When Li2GdSiN3 (C2/m, no. 12) is calculated with r2SCAN, the E_f is -1.15 eV per atom.
When tetragonal Zn3P2 is calculated with r2SCAN, the E_f is -0.28 eV per atom. Measurements on it find a formation enthalpy of -160 kJ/mol (298 K, thermochemical tables).
When NaNO3 (P4332) is calculated with r2SCAN+rVV10, the E_f is -0.97 eV per atom. Experiment gives NaNO3 (R-3c) a formation enthalpy of -0.9699 eV/atom (298 K).
When Ni15Zn12Al2As2 (R-3m, no. 166) is calculated with r2SCAN, the E_f is -0.28 eV per atom.
We ran r2SCAN on Ba2C3 (C2/m, no. 12) and found that its E_f is -0.14 eV per atom.
When Zn15Co16TiS32 (P-4, no. 81) is calculated with r2SCAN, the E_f is -0.73 eV per atom.
When Mg6Ta10C15 (Im-3m, no. 229) is calculated with r2SCAN, the E_f is -0.33 eV per atom.
When GaAl2Te3 (Cmc2_1, no. 36) is calculated with r2SCAN+D4, the E_f is -0.44 eV per atom.
When Zn2Ta2NF11 (C2/c, no. 15) is calculated with HSE06, the E_f is -2.81 eV per atom.
We ran r2SCAN on Ba2Nb5O9 (P4/mmm) and found that its E_f is -2.82 eV per atom.
When Zr4Pt13Au3 (C2/m, no. 12) is calculated with r2SCAN, the E_f is -0.88 eV per atom.
When GeWO4 (Cc, no. 9) is calculated with r2SCAN, the E_f is -1.94 eV per atom.
When Se2S7 (P3_1, no. 144) is calculated with r2SCAN+rVV10, the E_f is 0.04 eV per atom.
We ran r2SCAN on ZnScInSnO6 (R3, no. 146) and found that its E_f is -2.26 eV per atom.
We ran HSE06 on PbCu12Zn5Ge6Se24 (C2, no. 5) and found that its E_f is -0.46 eV per atom.
We ran r2SCAN on Cu16O7N (I-43m) and found that its E_f is -0.38 eV per atom.
When Ba2Ta2O7 (I4/mmm, no. 139) is calculated with r2SCAN+rVV10, the E_f is -3.22 eV per atom.
We ran r2SCAN+rVV10 on Na2HfGeO5 (P2_1/c, no. 14) and found that its E_f is -2.60 eV per atom.
When In3Bi (I-42d, no. 122) is calculated with r2SCAN+rVV10, the E_f is 0.02 eV per atom.
When Pt2B (Cmcm, no. 63) is calculated with r2SCAN+rVV10, the E_f is -0.22 eV per atom.
When CsY3Zr5N9 (P6_3mc, no. 186) is calculated with r2SCAN+rVV10, the E_f is -1.87 eV per atom.
We ran r2SCAN+rVV10 on AgCdSb2Se3S2 (R3m) and found that its E_f is -0.24 eV per atom.
When Cs3LiAg2TeS2 (P2_1/m, no. 11) is calculated with HSE06+D3, the E_f is -0.97 eV per atom.
When Ca5EuMn2N6 (Pm, no. 6) is calculated with r2SCAN, the E_f is -1.03 eV per atom.